| crystal | space group | system | functional | atomic volume [A^3/atom] | measured |
|---|---|---|---|---|---|
| fcc Cu | - | - | GGA-PBE | 11.8 | volume 11.81 Å³/atom (diffraction) |
| wurtzite CdSe | P63mc | at 0.5 GPa | GGA-PBEsol | 28.0 | CdSe (P63mc) at ambient pressure: volume 28.05 Å³/atom (diffraction) |
| rock-salt NbC | Fm-3m | biaxial ε_∥ = +0.8%, (001) plane | MEAM (force field) | 12.0 | unstrained NbC (Fm-3m): volume 11.16 Å³/atom (diffraction) |
| rock-salt MgO | - | 4.5 GPa | PBE+D2 | 9.0 | MgO (Fm-3m) at ambient pressure: volume 9.34 Å³/atom (296 K, diffraction) |
| zinc-blende ZnSe | - | biaxial ε_∥ = +2%, (111) plane | RPBE | 26.2 | unstrained ZnSe (F-43m): volume 22.55 Å³/atom (diffraction) |
| tetragonal TaMo2 | I4/mmm | - | r²SCAN | 16.3 | - |
| trigonal SrAlSiH | P3m1 | - | PET-OMAD-S (machine-learned potential) | 18.4 | - |
| tetragonal RbN3 | P4/mmm | 4 GPa | r²SCAN | 17.0 | - |
| tetragonal TiNbMoAl5 | P4/mmm | - | r²SCAN | 15.7 | - |
| hexagonal SiC | P-6m2 | - | GGA-PBEsol | 10.9 | SiC (24-layer polytype, R3m): volume 10.37 Å³/atom (diffraction) |
| Rb2SiF6 | Fm-3m | - | GGA-PBEsol | 16.5 | - |
| fluorite CdF2 | - | - | GGA-PBEsol | 13.0 | volume 13.03 Å³/atom (diffraction) |
| tetragonal HfRhCoAl | P4mm | - | r²SCAN | 14.4 | - |
| B4 MgSe | - | 6 GPa | DFT-LDA | 23.0 | - |
| rock-salt MgS | - | 5 GPa | PW91 | 16.9 | MgS (Fm-3m) at ambient pressure: volume 17.61 Å³/atom (diffraction) |
| half-Heusler LuPtSb | F-43m | - | DFT-LDA | 21.7 | - |
| zinc-blende InP | F-43m | biaxial ε_∥ = -0.75%, (111) plane | GGA-PBEsol | 25.2 | unstrained InP (F-43m): volume 25.41 Å³/atom (diffraction) |
| chalcopyrite NaPN2 | I-42d | +1.5% biaxial strain in the (001) plane | PET-OMAD-S (machine-learned potential) | 11.0 | unstrained NaPN2 (I-42d): volume 10.78 Å³/atom (diffraction) |
| B11 ZrAg | P4/nmm | +1.2% uniaxial strain along [110] | r²SCAN | 20.1 | unstrained ZrAg (P4/nmm): volume 19.85 Å³/atom (diffraction) |
| tetragonal KMgP | P4/nmm | - | GGA-PBEsol | 24.5 | - |
| tetragonal NbRuSi2 | I-4m2 | - | GGA-PBEsol | 14.0 | - |
| trigonal GaBP2 | P3m1 | - | GGA-PBEsol | 15.6 | - |
| hexagonal TiGe | P6_3/mmc | - | GGA-PBEsol | 20.9 | - |
| orthorhombic Ga2AlSb3 | Imm2 | - | GGA-PBEsol | 28.8 | - |